DFT results

At the HSE06@PBE level, ordered CdS0.75Se0.25 (space group P3m1, #156) shows a calculated E_g of 1.64 eV.
Measurements on Au2S (Pn-3m) at ambient pressure find a = 5.021 Å (diffraction). Measurements on Au2S (cubic, Pn-3m) at ambient pressure find a density of 11 g/cm³ (298 K). According to GGA-PBEsol, gold(I) sulfide (Au2S) (space group Pn-3m, #224) (at 3 GPa) has a lattice constant a of 5.214 Å, a mass per unit volume of 9.980 g/cc and a dilatation ΔV/V of -3.393 %.